Task: estimate the DFT-LDA result for Cs3AgTe in P6_3/m (uniaxial strain ∥ [0001]: -0.5%).
Answer: volume 43 Å³ per atom

Q: What does DFT (PBEsol) give for Ba3CaSe4 in P4/mmm (-4.5% uniaxial strain along [110], other dimensions held) (remark: without LO-TO splitting)?
A: The top optical phonon is 187 cm⁻¹.

Task: estimate the r2SCAN+D3(BJ) result for CaTl2O2 in R-3m.
Answer: lowest optical phonon at the zone centre (negative if imaginary) 35.64 cm⁻¹, mean lattice thermal conductivity at 300 K 3.955 W/(m K), lattice thermal conductivity across the c axis at 300 K 5.344 W/(m K), lattice thermal conductivity along the c axis at 300 K 1.178 W/(m K) and mean lattice thermal conductivity at 300 K with a single isotope of each element 3.981 W/(m K)

When CdS (P63mc) is measured, the volume is 25.12 Å³/atom (diffraction).
Q: What does PET-OMAD-S (machine-learned potential) give for wurtzite CdS?
A: The volume is 25 Å³ per atom.

Task: estimate the DFT (PBEsol) result for Sn2TiO4 in P-3m1.
Answer: elastic constant C13 71.67 GPa, elastic constant C33 198.2 GPa, elastic constant C44 31.84 GPa, Poisson's ratio (Hill average) 0.351, longitudinal speed of sound in a polycrystal 4.750 km/s and transverse speed of sound in a polycrystal 2.276 km/s

Q: What does DFT (PBEsol) give for ZnAlSbTe in R3m (uniaxial strain ∥ [1-100]: -1%)?
A: The lowest optical phonon at the zone centre (negative if imaginary) is 43.29 cm⁻¹.

Task: estimate the r2SCAN meta-GGA result for SrAl2Te4 in I422.
Answer: theoretical smallest direct gap 1.994 eV

Q: What does HSEsol give for NaLaAuBi in F-43m?
A: The theoretical band gap is 0.3 eV.